First-principles data

With DFT (PBEsol), we obtain for tetragonal barium cadmium antimonide (BaCd2Sb) (P4mm) an elastic Debye temperature of 107.4 K. Calculations on Sc3As2 (R-3m) with PET-OMAD-S (machine-learned potential) yield a volume of 21.6 Å³ per atom. In experiments on Sc3As2 (Pnma), the volume is 20.49 Å³/atom (diffraction). With HSE06 hybrid DFT, we obtain for triclinic calcium cadmium aluminum selenide (CaCd2Al2Se6) (P1) a calculated smallest direct gap of 2.668 eV. Calculations on trigonal In6NP2As3 (P3m1) (+2% biaxial strain parallel to (0001)) with GFN1-xTB (tight binding) yield a volume of 26.0 Å³ per atom. With r²SCAN+rVV10, we obtain for ScCo2Sn (Fm-3m) (+3% biaxial strain in the (001) plane) a net magnetic moment of 0.32 μB per atom. Measurements on unstrained ScCo2Sn (Fm-3m) find a saturation moment per atom of 0.255 μB (at 4.2 or 5 K). Calculations on Mg2V2O7 (P-1) (+1.6% uniaxial strain along [100]) with r2SCAN meta-GGA yield a volume of 12.1 Å³ per atom. Experimentally, unstrained Mg2V2O7 (P-1) has a volume of 12.13 Å³/atom (diffraction). Calculations on Ni2PdSe4 (Cmmm) with DFT (PBEsol) yield a volume of 17.1 Å³ per atom. With DFT (PBEsol), we obtain for orthorhombic In5As3S2O (Pmm2) (remark: doubtful: the gap is so narrow that the bands may be inverted) a mean electron effective mass of 0.05 electron masses. Calculations on monoclinic SrPb2Br5Cl (Cm) with SCAN+rVV10 yield a mean electron effective mass of 0.81 electron masses. Calculations on orthorhombic ZnNiCu intermetallic (Imma) (with the lattice vectors of MgNiCu) with r²SCAN+rVV10 yield a density of states within about 0.2 eV of the Fermi level of 0.628 states/eV per atom. With DFT (PBEsol), we obtain for tetragonal K2ZnGeO4 (I-4) (with the lattice vectors of K2CdGeO4) a lowest optical phonon at the zone centre (negative if imaginary) of 58.24 cm⁻¹, a mean electronic relative permittivity of 3.182, a long-wavelength refractive index (mean over directions) of 1.784 and a birefringence (extraordinary less ordinary index) of -0.025. With DFT (PBEsol), we obtain for rhombohedral beryllium mercury zinc sulfide (Be2HgZnS4) (R3m) (remark: without LO-TO splitting) a highest zone-center phonon frequency of 623 cm⁻¹. With r²SCAN+D3(BJ), we obtain for orthorhombic Ti3Zn2Cd intermetallic (Cmmm) a calculated band gap of 0.00 eV. With DFT-LDA, we obtain for monoclinic SrOBr (C2/m) a volume of 22.9 Å³ per atom. Calculations on Hf3SSe2Te3 (P3m1) (-1.5% biaxial strain in the (0001) plane) with MS-B86bl yield a density of states within about 0.2 eV of the Fermi level of 0.226 states/eV per atom. With r2SCAN meta-GGA, we obtain for tetragonal Ta4AlW5 intermetallic (P4/mmm) a density of states within about 0.2 eV of the Fermi level of 0.672 states/eV per atom.